Computed values

- Ti₄CdSiC₂ in P6̄m2, #187: r2SCAN density of electronic states g(E) within roughly 0.2 eV on either side of the Fermi level 0.398 states/eV per atom, Voigt–Reuss–Hill shear modulus 96.50 GPa, isotropic Young's modulus in the Voigt–Reuss–Hill (VRH) scheme 236.8 GPa, C11 298.1 GPa, C12 78.24 GPa, C13 69.10 GPa
- Hg₄P₂BrCl in I4̄, #82: MACE-MPA-0 (machine-learned potential) lowest ω_opt(Γ) (< 0 if imaginary) -41.02 cm^-1
- LaMoN₃ in P2₁/m, #11, +2% (001) biaxial strain: r2SCAN strain energy E_s 7.814 meV per atom, direction-averaged in-plane stress σ_ip (positive for tension) 3.800 GPa
- Ba2SeH2 in I4/mmm, -0.8% uniaxial strain along [100]: HSE06 lattice parameter c 13.86 Å, mass density 4.910 g/cm3, nearest-neighbor distance averaged over all atoms 2.798 Å, shortest center-to-vertex distance in the Ba coordination polyhedron 2.627 Å, maximum distance from Ba to its first-shell neighbors 2.633 Å, mean transverse strain ε_trans 0.146 %
- Sb₂S₇ in P1̄, #2: HSE06+D3(BJ) calculated direct gap E_g,dir 1.994 eV
- Pd₅AuIn₄ in P4/mmm, #123, (100) plane strained biaxially by +3%, remaining dimensions unchanged: MS-B86bl density of electronic states g(E) within roughly 0.2 eV on either side of the Fermi level 0.371 states/eV per atom
- HfZrTi2S4Se4 in C2/m: HSE06+D3(BJ) calculated energy band gap 0.30 eV
- Ba2NiAg3Si2 in P3m1, at 6 GPa: PET-OMat-S (machine-learned potential) volume 22.1 Å³ per atom
- TiAg₂Al₄ in R3̄m, #166: PBEsol+DMFT largest long-lived d-shell local moment in the paramagnetic state 0.291 μB, maximum instantaneous local moment of a d shell 1.736 μB, quasiparticle mass renormalisation 1.184
- Sr2PtCd in R3m: PET-MAD-S 1.6 (machine-learned potential) formation energy per atom -0.57 eV/atom
- Sr₂MgPb₃ in Cm, #8: LDA formation energy per atom -0.51 eV/atom
- C₁₆H₂₀S₂ in P1̄, #2, 1 GPa: vdW-DF3-opt2 volume 8.4 Å³ per atom
- Sn₂SSe₃ in P3m1, #156: rev-vdW-DF2 formation energy per atom -0.16 eV/atom
- Li₂PtF₆ in Fm3̄m, #225: OFR2 formation energy per atom -1.84 eV/atom
- VPtGa in Cmcm, #63, uniaxial strain ∥ [010]: -1.5%: PBEsol maximum distance from Pt to its first-shell neighbors 2.827 Å, mean transverse strain ε_trans 0.503 %
- ScGeNO2 in Imma, on the lattice of ScTiNO2: r2SCAN effective mass of electrons 0.93 m0
- TiCo in Pnma: LDA density of electronic states g(E) within roughly 0.2 eV on either side of the Fermi level 0.832 states/eV per atom
- Zr2Ag2In3Sn in Fmmm: HSE06 calculated energy band gap 0.00 eV
- GaS in R3̄m, #166, -2% (101̄0) biaxial strain: r²SCAN+rVV10 calculated energy band gap 1.90 eV [experiment: GaS (3-layer polytype, R-3m): band gap 2.55 eV (film, room-temperature photoluminescence)]
- fcc Ti: PBEsol B_0 117 GPa [experiment: Ti (hcp, P63/mmc): bulk modulus 107 GPa (polycrystal)]
- LaAu₄Zn₃ in P4/mmm, #123: r²SCAN+D3(BJ)-ATM+SOC calculated energy band gap 0.00 eV
- Na₂ZnSnS₄ in I4̄2m, #121: LDA calculated direct gap E_g,dir 1.298 eV [experiment: Na2ZnSnS4 (tetragonal, I-4): band gap 3.1 eV]
- AuInGeSe₄ in I4̄, #82: PET-OMat-S (machine-learned potential) B_0 29 GPa
- Ti₄CrPt₃ in P4/mmm, #123: PET-OMat-S (machine-learned potential) (remark: without LO-TO splitting) top zone-centre optical mode 315 cm^-1
- GeSiO₄ in C2, #5: LDA effective mass of electrons 0.56 m0
- C₄H₇I₂NS₂ in Cc, #9: HSE06 effective mass of electrons 4.50 m0
- Sr₂CoZnO₂S₂ in P3m1, #156, at the lattice parameters of Sr₂CoZnO₂Se₂: HSE06 net spin moment 0.38 μB/atom
- SnSi₄O₉ in C2, #5, 4.5 GPa: HSE06 calculated direct gap E_g,dir 4.482 eV, hole eff. mass (directional harmonic avg.) 2.477 m0
- cotunnite (PbCl₂): r2SCAN calculated direct gap E_g,dir 4.446 eV [experiment: band gap 4.86 eV (probably a direct gap, at an unstated temperature, from optical spectra, on microcrystals embedded in NaCl)]
- Fe5Pt4Ni in Pmmm, +3.6% biaxial strain in the (001) plane: v2-sregTM calculated energy band gap 0.00 eV
- LaMnC₂ in P4₁, #76: HSE06 net spin moment 0.67 μB/atom
- Zr3Rh2PdAlIn2 in Amm2, +2% biaxial strain in the (001) plane: r2SCAN maximum distance from Al to its first-shell neighbors 3.150 Å, perpendicular strain ε_⊥ along the (001) normal -1.760 %